According to r²SCAN, Nb(BF4)F4 [Cmcm] has an E_form of -3.16 eV/atom.

According to r²SCAN, LuMoO4(OH) [No. 19] has an E_form of -2.52 eV/atom.

At the r²SCAN+rVV10 level, Cs3Ag3Sb2 [R-3m] shows an E_form of -0.42 eV/atom.

At the r²SCAN level, tetragonal double perovskite Sr2GaSbO6 shows a density ρ of 6.30 g cm⁻³, a ΔE vs. competing phases of -13 meV per atom and a cohesive energy per atom of 5.07 eV/atom. Experiment gives Sr2GaSbO6 (I4/m) a density of 6.22 g/cm³ (tetragonal).

According to r²SCAN+U fit to orders, Monte Carlo, NiC2O4 [No. 14] has a T_N (fit to magnetic configurations) of 50 K.

At the r²SCAN level, CaPd2Si [No. 166] shows an E_form of -0.73 eV/atom.

According to r²SCAN+U, TlPd2MoF6 [No. 225] has a net spin moment of 0.50 Bohr magnetons per atom.

According to r²SCAN+U, Li4CoTiO6 [No. 12] has an E_form of -2.27 eV/atom.

At the r²SCAN+U level, Fe2CrO4 [Imma] shows a density ρ of 5.10 g cm⁻³ and a ΔE vs. competing phases of 13 meV per atom.

According to HSE06, Y3Bi4O8Cl5 [No. 99] has a computed direct band gap of 2.60 eV.

At the r²SCANh level, Na4LiAu3O4 [No. 8] shows a mean atomic volume of 16.4 Å³/atom.

At the r²SCAN level, MnAs2 [I4/mcm] shows a density ρ of 6.64 g cm⁻³, a ΔE vs. competing phases of 183 meV per atom, a cohesive energy per atom of 3.10 eV/atom and a D(E_F) of 0.31 per eV per atom.

At the r²SCAN level, V2CoB2 [Immm] shows a net spin moment of 0.00 Bohr magnetons per atom.

According to r²SCAN, B2 HfCo [No. 221] has a mean atomic volume of 15.9 Å³/atom. Measurements on it find a volume of 15.84 Å³/atom (diffraction).

According to GGA-PBE, SmCrO3 [No. 167] has an E_form of -2.72 eV/atom.

At the r²SCAN+U+rVV10 level, Rb2MnTiCl6 [C2/m] shows a ΔE vs. competing phases of -10 meV per atom.

According to HSE06, AgI [I4/mmm] has a computed band gap E_g of 1.13 eV. Experiment gives AgI (wurtzite, P63mc) a band gap of 2.8 eV (300 K).

At the GGA-PBEsol level, V2Pb15S3 [No. 164] shows a mean atomic volume of 26.5 Å³/atom.

According to r²SCANh, CoS [No. 216] has a net spin moment of 0.00 Bohr magnetons per atom.

According to r²SCAN, Nd2PdO4 [No. 139] has an E_form of -2.77 eV/atom.

At the r²SCAN+U level, Sr3Mn4O9 [P-6m2] shows a net spin moment of 0.00 Bohr magnetons per atom.

According to r²SCAN+D4, RhSCl [No. 186] has a mean atomic volume of 19.1 Å³/atom.

According to r²SCAN+rVV10, SbTeI [No. 186] has a density ρ of 5.72 g cm⁻³, a ΔE vs. competing phases of -27 meV per atom and a cohesive energy per atom of 2.51 eV/atom. Experimentally, SbTeI (orthorhombic) has a density of 5.96 g/cm³ (X-ray density).

According to GGA-PBE, rhombohedral Ni3Se2 [R32] has a shear modulus of elasticity of 47 GPa and a Young modulus of 124 GPa.